{"compound": "rhombohedral Al₃InP₃Sb", "space_group": "R3m", "system": "neutral vacant In site, simulation box of 32 atoms", "method": "r²SCAN", "remark": "doubtful", "total magnetization of the cell [μB]": 1.074}
{"compound": "monoclinic Al₃Pd", "space_group": "P2₁/m", "system": "Al-site Zn (3-fold site), sublattice concentration 1/36", "method": "GGA-PBEsol", "energy of substitution [eV]": -0.02}
{"compound": "trigonal In₃Pd₂", "space_group": "P3̄m1", "system": "Pd-site Nb, sublattice concentration 1/12", "method": "HISS", "D(E) averaged from about 0.4 eV below to about 0.4 eV above EF [states/eV per atom]": 0.265}
{"compound": "trigonal Cs₃H₂F", "space_group": "P3̄m1", "system": "neutral vacant Cs site (next to 6 H), 24-atom supercell, referenced to the pure elements", "method": "SevenNet-l3i5 (machine-learned potential)", "ΔEf [eV]": 1.89}
{"compound": "2×2×2 charge-density-wave TiSe₂", "method": "HSE06+D3(BJ)", "remark": "doubtful: the result may owe much to the strain of another method's geometry", "theoretical bandgap energy [eV]": 0.00, "observed": "TiSe2 (P-3c1): band gap 0.11 eV (film, 2 layers, 10 K, ARPES)"}
{"compound": "BaAu8Zn4", "space_group": "C2/m", "system": "Pt substituting for Au (14-fold site), 1 in 16", "method": "r²SCAN", "cell length a [angstrom]": 10.46, "b lattice parameter [angstrom]": 9.389, "c-axis length [angstrom]": 5.433, "mean dopant-site bond length (CN = 14) [angstrom]": 3.037, "ΔV_atom/V_atom [%]": -0.549}
{"compound": "Fe3PtNi4", "space_group": "I4/mmm", "system": "neutral Ni-on-Pt antisite, 32-atom cell", "method": "optB86b-vdW", "D(E) averaged from about 0.4 eV below to about 0.4 eV above EF [states/eV per atom]": 0.903, "spin polarization near the Fermi level [%]": -59.10, "total magnetization of the cell [μB]": 45.8, "maximum site-projected spin moment [μB]": 2.806}
{"compound": "triclinic CrSr₂BaF₈", "space_group": "P1̄", "method": "GGA-PBEsol", "remark": "doubtful", "hole eff. mass (directional harmonic avg.) [m_0]": 7.035}
{"compound": "rhombohedral Ga₃In₄P₂As₅", "space_group": "R3m", "system": "neutral interstitial P, simulation box of 42 atoms", "method": "SCAN+rVV10", "total magnetization of the cell [μB]": 0.949, "maximum site-projected spin moment [μB]": 0.172}
{"compound": "Fe2Ni3Al3", "space_group": "Amm2", "method": "LDA", "remark": "doubtful", "GH [GPa]": 49.69, "modulus of elasticity (Hill average) [GPa]": 137.5, "max. Γ phonon freq. (computed cell) [cm⁻¹]": 404.7, "magnetocrystalline anisotropy energy (MAE, easy axis positive) [meV/atom]": 0.036, "uniaxial magnetocrystalline anisotropy constant Ku (positive for easy axis) [MJ/m³]": 0.520, "orbital moment of the most magnetic element [μB]": 0.039}
{"compound": "monoclinic V₃Ba₂O₉", "space_group": "P2₁", "system": "vanadium-site W (site 2 of 3), sublattice concentration 1/6", "method": "HSE", "remark": "doubtful: the run may have ended in a false, metastable or unconverged electronic or spin state", "theoretical max. energy gap near EF [eV]": 1.477, "theoretical HOMO-LUMO gap [eV]": 0.000, "maximum site-projected spin moment [μB]": 1.264}
{"compound": "CsRb2Au3As2", "space_group": "R-3m", "system": "neutral As vacancy, 32-atom cell", "method": "HSE", "remark": "doubtful", "theoretical max. energy gap near EF [eV]": 1.475, "total magnetization of the cell [μB]": 0.250, "maximum site-projected spin moment [μB]": 0.007}
{"compound": "orthorhombic IrTaSi(001) surface", "space_group": "Pnma", "system": "slab thickness = 7.3 Å", "method": "GGA-PBEsol", "theoretical bandgap energy [eV]": 0.00}
{"compound": "hexagonal Bi₂TiZr₆", "space_group": "P6̄2m", "system": "Zr-site Hf (14-fold site), 16.7% Hf doping", "method": "HSEsol", "D(E) averaged from about 0.4 eV below to about 0.4 eV above EF [states/eV per atom]": 0.508}
{"compound": "trigonal Pb₂K₂AsSb(112̄0) surface", "space_group": "P3m1", "system": "slab thickness = 8.8 Å", "method": "r²SCAN", "CBM depth below vacuum [eV]": 2.37}
{"compound": "orthorhombic ZnPt₃Sr₂Ge₄", "space_group": "C222", "system": "Ge-site Si (site 3 of 3), sublattice concentration 1/12", "method": "BEEF-vdW", "remark": "doubtful: it includes the strain energy of another functional's geometry", "energy of substitution [eV]": -0.19}